Compound  Space group  System  Functional  Remark  Result  observed
zinc-blende SiGe  F-43m  -  DFT (PBEsol)  -  computed band gap 0.46 eV  Si0.5Ge0.5 (alloy, amorphous): optical gap = 1.45 eV (film, hydrogenated a-Si,Ge:H, about 50 at.% Ge, glow discharge, Tauc plot)
Ba3Sn2As4  P21/c  uniaxial strain ε = +1.2% along [001]  DFT (LDA)  -  longest distance from Sn to its first shell of neighbours 2.793 Å; mean transverse strain -0.361 %  -
ZrNbCN  P4mm  (001) biaxial strain, ε = -1.5%  PET-OMAD-S (machine-learned potential)  -  energy relative to the unstrained cell 10.33 meV/atom; mean in-plane stress, positive in tension -9.993 GPa  -
willemite-II Si3N4  I-43d  uniaxial strain ε = +1.5% along [001]  DFT (PBE)  -  energy relative to the unstrained cell 1.610 meV/atom; uniaxial stress, positive in tension 3.628 GPa  -
InGaSe3  P63/mmc  on the lattice of InGaS3  DFT (PBE)  -  lowest optical phonon at the zone centre (negative if imaginary) -130.9 cm⁻¹  -
Li6ZnCl8  Fm-3m  -  DFT (LDA)  -  mean electron effective mass 0.45 m_e  -
Ga7AlP3As5  Cm  uniaxial strain ε = -3% along [001]  DFT (LDA)  -  computed band gap 0.59 eV  -
TiMoN2  R-3m  -  DFT (LDA)  doubtful: it includes the strain energy of another functional's geometry  formation energy -1.60 eV/atom  -
In2Al4Sb3As3  Cm  -  WC  -  mean electron effective mass 0.05 m_e  -
CoPd  R-3m  -  LAK  -  net magnetic moment 1.10 μB/atom  CoPd (phase not stated): saturation moment per atom = 1.16 μB
Ti2Ta2NbVC6  Amm2  -  DFT (PBEsol)  -  volume 10.3 Å³/atom  -
Cd3Y2Al3  P-6m2  using the Cd3Y2In3 cell parameters  DFT (LDA)  -  density of states within about 0.2 eV of the Fermi level 0.597 states/eV per atom  -
1T-TiSe2  P-3m1  -  r²SCAN+rVV10  -  volume 22.1 Å³/atom  volume = 21.80 Å³/atom (diffraction)
MgCd5S6  P31m  uniaxial strain ε = +3% along [0001]  DFT (PBEsol)  -  hole mass (harmonic mean over directions) 0.394 m_e; energy relative to the unstrained cell 4.367 meV/atom; uniaxial stress, positive in tension 2.082 GPa  -
MoSSe  P-3m1  (0001) biaxial strain, ε = -1.5%  MACE-MPA-0+D3(BJ) (machine-learned potential)  -  energy relative to the unstrained cell 7.902 meV/atom; mean in-plane stress, positive in tension -4.563 GPa  -
AlB2P3  P3m1  -  PET-OMat-S (machine-learned potential)  doubtful: it includes the strain energy of another functional's geometry  formation energy 0.07 eV/atom  -